[HSE06] ZnTe [P3m1, no. 156]: calculated smallest direct gap = 2.368 eV; vs lab value: ZnTe (F-43m): band gap = 2.26 eV
[revPBE0] ordered CdS0.6Te0.4 [I-4m2, no. 119], -2.25% strain along [001], no Poisson relaxation: calculated smallest direct gap = 2.185 eV
[r²SCAN] HfIr [P4/mmm], on the lattice of NbIr: mean distance to the nearest neighbour = 2.800 Å, mean distance from the Hf site to its 12 nearest neighbours = 2.820 Å
[HSE06] In3IrAu2 [P4/mmm, no. 123], using the Mg3IrAu2 cell parameters: calculated band gap = 0.00 eV
[HISS] CdHg6S7 [R3m, no. 160]: calculated band gap = 0.98 eV
[LAK] Sc2ZnGa [Fm-3m, no. 225]: density of states within about 0.2 eV of the Fermi level = 0.595 states/eV per atom, mean Fermi velocity = 3.757 10⁵ m/s
[HSE06] HfZn2 [P-3m1, no. 164]: volume = 16.9 Å³/atom; vs lab value: HfZn2 (Fd-3m): volume = 16.34 Å³/atom (diffraction)
[MACE-MPA-0 (machine-learned potential)] GeSnSSe [Cm] (remark: without LO-TO splitting): top optical phonon = 252 cm-1
[HSE06] Sr2Y2AgAuSe2Te4 [Amm2, no. 38]: calculated band gap = 1.55 eV
[GGA-PBEsol] BaS3 [Aea2, no. 41], [010] axis strained uniaxially by -2.4% (remark: doubtful): mean electronic relative permittivity = 5.425, long-wavelength refractive index (mean over directions) = 2.329
[HSE06] La2InCu [Fm-3m, no. 225]: density of states within about 0.2 eV of the Fermi level = 0.712 states/eV per atom, mean Fermi velocity = 2.735 10⁵ m/s, shear modulus (Hill average) = 19.50 GPa, Young's modulus (Hill average) = 51.59 GPa, elastic constant C11 = 68.49 GPa, elastic constant C12 = 38.64 GPa
[PET-OMAD-S (machine-learned potential)] ordered Cd0.2Hg0.8S0.8Se0.2 [R3m, no. 160]: volume = 25.9 Å³/atom
[r²SCAN] TaRhCo [P63/mmc, no. 194], (0001) plane strained biaxially by +1.5%: lattice constant a = 4.293 Å, lattice constant c = 5.236 Å, density = 13.62 g/cm³, mean distance to the nearest neighbour = 2.525 Å, shortest distance from Rh to its first shell of neighbours = 2.618 Å, longest distance from Rh to its first shell of neighbours = 2.803 Å
[PET-OMAD-S (machine-learned potential)] ordered GeS0.2Se0.6Te0.2 [R3m, no. 160] (remark: without LO-TO splitting): top optical phonon = 243 cm-1
[r²SCAN] MgZr3 [I4/mmm, no. 139], (001) plane strained biaxially by -0.75%: mean Fermi velocity = 2.510 10⁵ m/s, energy relative to the unstrained cell = 1.250 meV/atom, mean in-plane stress, positive in tension = -1.133 GPa
[LDA] IrNi [R-3m]: resistivity times mean free path, ρλ (in the basal plane) = 4.324 10⁻¹⁶ Ω m², resistivity times mean free path, ρλ (along c) = 3.854 10⁻¹⁶ Ω m²
[LDA] AlIn5P6 [P-31m, no. 162]: energy of formation = -0.02 eV/atom
[r²SCAN] HgPbSn2S3Se [Pm] (remark: without LO-TO splitting): top optical phonon = 252 cm-1
[r²SCAN] Hg6STe5 [C222, no. 21] (remark: without LO-TO splitting): top optical phonon = 223 cm-1
[OFR2] Y3Mg [Pm-3m, no. 221]: volume = 29.5 Å³/atom
[WC] cubic perovskite RbVF3: net moment = 0.00 μB/atom
[vdW-DF3-opt2] Ba2SrIn2 [P-3m1, no. 164]: density of states within about 0.2 eV of the Fermi level = 0.773 states/eV per atom
[GGA-PBEsol] ordered InAs0.8Sb0.2 [I-4m2, no. 119]: elastic constant C44 = 32.26 GPa, Poisson's ratio (Hill average) = 0.298, Vickers hardness (empirical estimate) = 3.709 GPa, longitudinal speed of sound in a polycrystal = 3.900 km/s, transverse speed of sound in a polycrystal = 2.093 km/s, elastic Debye temperature = 225.2 K
[PBEsol+D3(BJ)] ordered Mg0.2Cd0.8O [I-4, no. 82] (remark: doubtful: it includes the strain energy of another functional's geometry): energy of formation = -1.32 eV/atom
[DD-RSH-CAM] NO2 [Im-3, no. 204], external pressure of 1 GPa: calculated smallest direct gap = 7.660 eV
[HSE06] Au3Cu [Pm-3m], +1% biaxial strain in the (110) plane: calculated band gap = 0.00 eV; vs lab value: unstrained Au3Cu (ordered L1_2, Pm-3m): band gap = 0 eV (metallic, no gap)
[GGA-PBEsol] CdSnO3 [R3c, no. 161]: hole mass (harmonic mean over directions) = 2.068 m_e, shear modulus (Hill average) = 72.10 GPa, Young's modulus (Hill average) = 188.6 GPa, elastic constant C11 = 297.4 GPa, elastic constant C12 = 144.5 GPa
[MACE-MPA-0 (machine-learned potential)] Li2BaO2 [P-3m1, no. 164]: lowest optical phonon at the zone centre (negative if imaginary) = 138.3 cm⁻¹
[HSE06] W2RuPt [P4/mmm, no. 123] (remark: doubtful: it includes the strain energy of another functional's geometry): energy of formation = -0.19 eV/atom
[PET-OMat-S (machine-learned potential)] Cs3P [P6/mmm]: energy of formation = -0.11 eV/atom
[PET-MAD-S 1.6 (machine-learned potential)] HfPt2Au [I4/mmm, no. 139], (001) plane strained biaxially by +0.5%: energy relative to the unstrained cell = 0.669 meV/atom, mean in-plane stress, positive in tension = 1.281 GPa
[r²SCAN] ZnCdGa4O8 [F-43m]: mean lattice thermal conductivity at 300 K = 10.87 W/(m K), mean lattice thermal conductivity at 300 K with a single isotope of each element = 10.99 W/(m K)